DFT results

PdThSi [P63mc], pH: 7 by a Pourbaix diagram (r2SCAN, with tabulated energies of ions and oxides) => driving force to decompose in water at pH 7 and 1.23 V 6.36 eV per atom, share of its atoms other than O and H that dissolve or leave as gas at pH 7 and 1.23 V 33 %, volume of the solids with oxygen that it turns into at pH 7 and 1.23 V, over its own 1.1
Bi2OTe2 [P4/nmm] by G0W0@r2SCAN => calculated band gap by G0W0 0.85 eV